Computed values

Compound	Symmetry	System	Method	Result	observed
potassium red bronze (KMo<sub>3</sub>O<sub>9</sub>)	-	at the r²SCAN equilibrium geometry	evGW0	calculated band gap 1.5 eV	-
C15 LaAl<sub>2</sub>	-	-	PBE+D3	bulk modulus 72 GPa	bulk modulus = 69 GPa
Cu<sub>3</sub>SbSe<sub>3</sub>	Pnma, no. 62	-	GGA-PBEsol	lattice constant a 7.940 Å; lattice constant b 10.500 Å; lattice constant c 6.694 Å	a = 7.981, b = 10.604, c = 6.834 Å (powder, X-ray diffraction, on the paper's own axes)
matlockite-type BiOI	-	-	optB86b-vdW	lattice constant a 4.010 Å; lattice constant c 9.212 Å	a = 4.018, c = 9.168 Å (tetragonal)